DFT-PBE run on thortveitite-type Mn2P2O7 (C2/m), -1% biaxial strain in the (100) plane finished: largest spin moment on one atom = 4.505 μB
DFT-PBE run on gamma-Ge3N4 (Fd-3m) (remark: without LO-TO splitting) finished: highest zone-center phonon frequency = 795 cm-1; vs measured: highest zone-centre phonon = 854 cm⁻¹ (polycrystal, Raman)
optB88-vdW run on NbMoS3Se (P3m1) finished: density of states within about 0.2 eV of the Fermi level = 0.475 states/eV per atom
PW91 run on La2AgGa (P4/mmm), at 6 GPa finished: theoretical band gap = 0.00 eV
DFT (LDA) run on AlVAs2I2 (Amm2), -3% uniaxial strain along [100] finished: net magnetic moment = 0.00 μB/atom
DFT-PBEsol run on ordered WS0.5Se1.5, two-dimensional structure finished: hole mass (harmonic mean over directions) = 0.442 m_e
DFT-PBEsol run on InGa3Al2N6 (P3m1), -1.5% biaxial strain in the (0001) plane finished: hole mass (harmonic mean over directions) = 0.691 m_e, energy relative to the unstrained cell = 6.708 meV/atom, mean in-plane stress, positive in tension = -6.104 GPa
DFT (r2SCAN) run on hcp Sc finished: density of states within about 0.2 eV of the Fermi level = 1.932 states/eV per atom, mean Fermi velocity = 2.332 10⁵ m/s
PBE+D3 run on InAlAsN (Pmm2) finished: formation energy = -0.30 eV/atom
DFT-PBE run on Hg2PbP2 (Cmcm) (remark: doubtful) finished: density of states within about 0.2 eV of the Fermi level = 0.289 states/eV per atom
SCAN run on MgAl2 (Fd-3m) finished: density of states within about 0.2 eV of the Fermi level = 0.329 states/eV per atom
DFT-PBEsol run on AuCuP (P4/nmm) finished: volume = 15.5 Å³/atom